First-principles data

Within r²SCAN, O2Sm2Te (I4/mmm) is found to have a volume of 20.4 Å³ per atom. In experiments on it, the volume is 20.23 Å³/atom (diffraction).
O33Pb27PdTi2 (P1) was studied in r²SCAN+rVV10, where its magnetic moment equals 0.00 μB per atom.
a (112)-oriented Al9Ir2La surface (I4_1/amd) was studied in r²SCAN, where its surface energy equals 1.18 J/m².
Al16O32Sn7V (Cm) was studied in r²SCAN (remark: the magnetic order is undecided), where its magnetic moment equals 0.05 μB per atom.
Within r²SCAN+rVV10, moganite (O2Si) is found to have a density of 2.74 g/cm³, an energy above competing phases of -454 meV/atom and a cohesive energy of 6.53 eV/atom. Experiment gives O2Si (hexagonal quartz-like) a density of 2.65 g/cm³. Experiment gives O2Si (phase not stated) a cohesive energy of 1861.3 kJ/mol (atomization enthalpy from thermochemical formation enthalpies).
F9Nb3Rb2 (C2/m) was studied in r²SCAN, where its electronic permittivity by r2SCAN equals 2.63.
LaFe2Ge2 (I4/mmm) was studied in r²SCAN, where its magnetic moment equals 1.09 μB per atom.
Within r²SCAN, a (101)-oriented Ge2IrY surface (Immm) is found to have a surface energy of 1.47 J/m².
Mn2RuGe (F-43m) was studied in r²SCAN, where its largest atomic moment equals 3.52 μB, its magnetisation equals 0.00 T, its size of the spin polarisation at Fermi level equals 0.00 % and its lead of parallel spins over the best other order equals -113 meV per magnetic atom.
Within r²SCAN, O4TaV (I4_1md) is found to have a magnetisation of 0.35 T and a lead of parallel spins over the best other order of 10 meV per magnetic atom.
Within r²SCAN+U, B2LiMnO5 (P2_1/c) is found to have a theoretical least direct gap of 2.32 eV.
NiRhAs (P4mm) was studied in r²SCAN (remark: the magnetic order is undecided), where its magnetic moment equals 0.08 μB per atom.
Al2TiZn (P4/mmm) was studied in r²SCAN, where its formation energy equals -0.42 eV per atom. In experiments on Al2TiZn (alloy, Pm-3m), the formation enthalpy is -140 kJ/mol (300 K, direct drop calorimetry).
Within r²SCAN, a (0001)-oriented Mg2O6SbSc surface (R3) (remark: may be polar) is found to have a surface energy of 1.64 J/m².
Cu3GaIn2Se6 (C2) was studied in HSE06, where its theoretical least direct gap equals 1.00 eV, its theoretical band gap with spin-orbit coupling equals 0.93 eV, its density equals 5.57 g/cm³ and its energy above competing phases equals 3 meV/atom.
O5Y2Zr (Pnma) was studied in DD-RSH-CAM with spin-orbit coupling, where its theoretical band gap equals 5.68 eV.
a (210)-oriented Cd3MgTe4 surface (P-43m) was studied in r²SCAN, where its surface energy equals 0.36 J/m².
Within r²SCAN+U, CrLiO6Si2 (C2/c) is found to have a shear modulus of 79 GPa and a Young's modulus of 198 GPa.
Within r²SCAN, Al4BaS7 (Pmn2_1) is found to have a volume of 23.0 Å³ per atom. In the lab, it shows a volume of 22.61 Å³/atom (293 K, diffraction).
Within r²SCAN, BaBi2O9Ta2 (Cmc2_1) is found to have a magnetic moment of 0.00 μB per atom.
Ag2CdS3SeSn (Pc) was studied in HSE06, where its theoretical least direct gap equals 1.50 eV, its theoretical band gap with spin-orbit coupling equals 1.48 eV, its density equals 5.02 g/cm³ and its energy above competing phases equals -3 meV/atom.
The (010) surface of Ca2CrWO6 (P21/c) (on: cation) was studied in r²SCAN+U, where its adsorption energy of OH on a metal or metalloid ion equals -2.27 eV.
As24Co23InRh24 (Pm) was studied in r²SCAN, where its theoretical band gap equals 0.00 eV.
CdCl3K (Pnma) was studied in HSE06+D3, where its formation energy equals -1.73 eV per atom. As measured, it has a formation enthalpy of -844.7 kJ/mol (298 K, quoted from Glushko's handbook).